DFT results

[PBEsol] PdTaNbS6, nanosheet, +4% biaxial strain in its plane: mean distance to the nearest neighbour = 2.417 Å, height between the outermost atoms = 3.505 Å, shortest distance from Pd to its first shell of neighbours = 2.338 Å, longest distance from Pd to its first shell of neighbours = 2.372 Å
[PBE] MgV2O4 (Cmcm) (remark: doubtful): largest spin moment on one atom = 1.523 μB [measured: MgV2O4 (tetragonally distorted spinel, I-4m2): ordered moment 0.47 μB (for V, neutron diffraction)]
[SevenNet-l3i5 (machine-learned potential)] RbNiCl3 (P63/mmc), -2.25% biaxial strain in the (0001) plane: lowest optical phonon at the zone centre (negative if imaginary) = 43.43 cm⁻¹
[HSE06@PBE] MgZnO2 (Amm2): calculated smallest direct gap = 4.684 eV [measured: MgZnO2 (alloy, P63mc): band gap 4.5 eV (film)]
[PBEsol] Sr3O2Se (P-3m1): elastic constant C13 = 43.86 GPa, elastic constant C33 = 123.4 GPa, elastic constant C44 = 51.43 GPa, Poisson's ratio (Hill average) = 0.249, longitudinal speed of sound in a polycrystal = 5.026 km/s, transverse speed of sound in a polycrystal = 2.907 km/s
[LDA] PdNi3 (R-3m): density of states within about 0.2 eV of the Fermi level = 1.662 states/eV per atom, mean Fermi velocity = 2.549 10⁵ m/s, spin polarisation near the Fermi level = -76.81 %, largest spin moment on one atom = 0.734 μB
[PBEsol] MoNi (P4/mmm): elastic constant C13 = 215.8 GPa, elastic constant C33 = 336.4 GPa, elastic constant C44 = 157.8 GPa, Poisson's ratio (Hill average) = 0.328, longitudinal speed of sound in a polycrystal = 6.270 km/s, transverse speed of sound in a polycrystal = 3.173 km/s
[HSE06@PBE] LuH3O3 (P6_3), +3% biaxial strain in the (11-20) plane: calculated band gap = 5.64 eV
[Stillinger-Weber (force field)] wurtzite HgS: volume = 25.1 Å³ per atom [measured: HgS (F-43m): volume 25.05 Å³/atom (diffraction)]
[PBE] Pb3SnTi2O9 (P4mm), -1% biaxial strain in the (001) plane: calculated smallest direct gap = 2.294 eV
[GW (G0W0@PBE)] diamond cubic Si (Fd-3m): calculated band gap = 1.08 eV [measured: band gap 1.09 eV (cubic, 300 K)]
[PET-OMAD-S (machine-learned potential)] cubic ZnTe: shear modulus (Hill average) = 23.38 GPa, Young's modulus (Hill average) = 60.52 GPa, elastic constant C11 = 68.88 GPa, elastic constant C12 = 39.17 GPa, elastic constant C44 = 31.68 GPa, Poisson's ratio (Hill average) = 0.294 [measured: shear modulus 23 GPa (polycrystal, 298 K), Young's modulus 61.1 GPa, C11 71.34 GPa (cubic, single crystal, 298 K, constant E), C12 40.7 GPa (300 K), C44 30.8 GPa (cubic), Poisson's ratio 0.31]
[r2SCAN] Ba2CrGaO5 (Imma): largest spin moment on one atom = 2.860 μB
[SevenNet-0 (machine-learned potential)] ordered Sn0.5Ge0.5O2 (I4_1md): volume = 11.2 Å³ per atom
[PBEsol] WVSe4 (P-6m2), on the lattice of WMoSe4: density of states within about 0.2 eV of the Fermi level = 0.228 states/eV per atom, spin polarisation near the Fermi level = -23.93 %, largest spin moment on one atom = 1.109 μB
[PBE] ordered Ba0.5Ca0.5ZnGe (P-6m2): volume = 25.3 Å³ per atom
[PBE] Ba2CoMoO6 (Fm-3m): density = 6.540 g/cm³, mean distance to the nearest neighbour = 2.149 Å, lattice constant a = 8.111 Å, mean distance from the Co site to its 6 nearest neighbours = 2.107 Å [measured: a = 8.086 Å]
[r2SCAN+D3(BJ)] B2NP (Amm2): mean electron effective mass = 0.47 electron masses
[PET-MAD-S 1.6 (machine-learned potential)] Sc3Ga3AlN7 (Cm): shear modulus (Hill average) = 133.4 GPa, Young's modulus (Hill average) = 332.3 GPa, Poisson's ratio (Hill average) = 0.246, longitudinal speed of sound in a polycrystal = 8.489 km/s, transverse speed of sound in a polycrystal = 4.928 km/s, elastic Debye temperature = 752.4 K
[PBE] TiNb3Co8 (P-4m2), -0.5% biaxial strain in the (001) plane: volume = 12.5 Å³ per atom
[PET-OMat-S+D3(BJ) (machine-learned potential)] Al2SeS (P-6m2): formation energy = -0.77 eV per atom
[PET-MAD-S 1.6 (machine-learned potential)] beta-SnS (Cmcm): formation energy = -0.48 eV per atom [measured: SnS (Pnma): formation enthalpy -100 kJ/mol (298 K)]
[PBE0] ordered Sn0.25Ge0.75Se (Cm), +6.75% shear strain between [001] and [010]: calculated smallest direct gap = 0.976 eV
[HSE06] wurtzite ZnSe (P63mc): calculated band gap = 2.56 eV [measured: band gap 2.8 eV (wurtzite)]